Computed values

tetragonal C3H9In (No. 86), pressurized to 3 GPa
functional: PET-OMat-S+D3(BJ) (machine-learned potential)
remark: without LO-TO splitting
ω_max(Γ): 3139 1/cm

orthorhombic B2BaIn2O7 (No. 63)
functional: SevenNet-l3i5 (machine-learned potential)
ΔHf: -2.17 eV/atom

tetragonal Ag5Sc4Zr (No. 123)
functional: r²SCAN
V/N: 20.0 A^3/atom

Nb2Cu3Ni (P63/mmc), on the lattice of Nb2Cu3Al
functional: vdW-DF2
DOS within ~0.4 eV of EF: 1.082 states/eV per atom

rhombohedral Hg2Mg3SSe4 (No. 160), ε_[0001] = +0.8%, uniaxial
functional: r2SCAN+D3(BJ)
computed electronic band gap: 0.52 eV

tetragonal CoNi5Ti (No. 107)
functional: GGA-PBEsol
ΔHf: -0.07 eV/atom

tetragonal Ga4Sb2SeSn (No. 121)
functional: HSE
computed lowest direct band-gap energy E_dir: 0.569 eV
mh* (harmonic average over directions): 0.092 m_e

Al8GaSi (P1)
functional: GGA-PBEsol
ΔHf: 0.03 eV/atom

trigonal AlSbSi (No. 164)
functional: GGA-PBEsol
DOS within ~0.2 eV of EF: 0.053 states/eV per atom

tetragonal AlMnPd2 (No. 139)
functional: PBEsol+DMFT
maximum long-time d-shell magnetic moment in the paramagnetic phase: 3.773 μ_B
largest instantaneous d-electron local moment: 3.879 μ_B

rhombohedral CSi3Sn6 (No. 160)
functional: GGA-PBEsol
ΔHf: 0.41 eV/atom

monoclinic Nb2NiSb (No. 11), using the Nb2NiAs cell parameters
functional: DFT-LDA
computed electronic band gap: 0.00 eV

hexagonal In9Ir2Sr (No. 191), +1.2% (11-20) biaxial strain
functional: MACE-MPA-0 (machine-learned potential)
strain energy per atom: 1.103 meV per atom
average in-plane stress (tensile positive): 0.580 GPa

tetragonal Fe6InSn (No. 123)
functional: GGA-PBEsol
V/N: 13.0 A^3/atom

orthorhombic BaO5Ti2 (No. 62)
functional: B3PW91
computed electronic band gap: 4.72 eV
lab value: BaO5Ti2 (C2): band gap 3.4 eV (single crystal, optical absorption edge)

rhombohedral Cd2HgTe5Zn2 (No. 160), ordered R3m structure with 10% unlike-atom pairs
functional: PET-OMat-S (machine-learned potential)
E_rel (reference: R3m ordering, 20% unlike pairs): -0.614 meV per atom

trigonal HfMo2N4Nb (No. 164)
functional: r²SCAN
V/N: 10.6 A^3/atom

tetragonal Ca3N6W2 (No. 139)
functional: r²SCAN
a-axis lattice constant: 3.893 Å
c-axis length: 19.73 Å
D_calc: 6.351 g/cm^3
average nearest-neighbor distance ⟨dNN⟩: 2.051 Å

tetragonal FeGaNNi2 (No. 123)
functional: HSE
C13: 81.60 GPa
C33: 349.2 GPa
C44: 61.79 GPa
highest spin magnetic moment among all atomic sites: 2.756 μ_B
νH: 0.290
polycrystalline longitudinal sound velocity: 5.865 km s⁻¹

tetragonal Fe3RuTi4 (No. 139), -2.25% (001) biaxial strain
functional: LAK
DOS within ~0.4 eV of EF: 0.218 states/eV per atom

cubic SnTe2 (No. 205), -3% (111) biaxial strain
functional: HSE
V/N: 36.0 A^3/atom

tetragonal Hf8PdRu3 (No. 123)
functional: GGA-PBEsol
V/N: 18.2 A^3/atom

CaTl2As2 (P63/mmc)
functional: HSE
DOS within ~0.2 eV of EF: 0.040 states/eV per atom

BaGe2Te3 (P-3m1)
functional: r²SCAN
V/N: 32.1 A^3/atom

BeMg2SeTe2 (Imm2), +1.2% biaxial strain in the (010) plane
functional: GLLB-SC
computed lowest direct band-gap energy E_dir: 3.381 eV

tetragonal Co3Ru3TiW (No. 115), +2% (100) biaxial strain
functional: MACE-MPA-0 (machine-learned potential)
strain energy per atom: 9.183 meV per atom
average in-plane stress (tensile positive): 5.458 GPa

monoclinic Ag6CsRbTe4 (No. 12), ε_[001] = +0.8%, uniaxial
functional: GGA-PBEsol
V/N: 35.6 A^3/atom

triclinic AlGa2InPSb3 (No. 1)
functional: GGA-PBEsol
a-axis lattice constant: 4.267 Å
b lattice parameter: 7.428 Å
c-axis length: 7.467 Å
D_calc: 5.043 g/cm^3
average nearest-neighbor distance ⟨dNN⟩: 2.538 Å

tetragonal Hf2Ir3MoTi2 (No. 119), (001) in-plane biaxial strain of +1%, no out-of-plane cell relaxation
functional: r²SCAN
average in-plane stress (tensile positive): 4.944 GPa

monoclinic BaO7Sn2Zr (No. 5)
functional: SevenNet-0 (machine-learned potential)
VRH shear modulus G: 24.39 GPa
E_Hill: 65.54 GPa
νH: 0.344
polycrystalline longitudinal sound velocity: 4.467 km s⁻¹
shear sound speed (polycrystalline): 2.179 km s⁻¹
θD^el: 283.5 K

Lu2Pd5B4 (Fmmm)
functional: PET-OMat-S (machine-learned potential)
lowest optical-branch frequency at the BZ center (negative for an imaginary mode): -64.93 1/cm

orthorhombic BC5Cl2MnO5 (No. 43)
functional: DFT-LDA
computed electronic band gap: 3.70 eV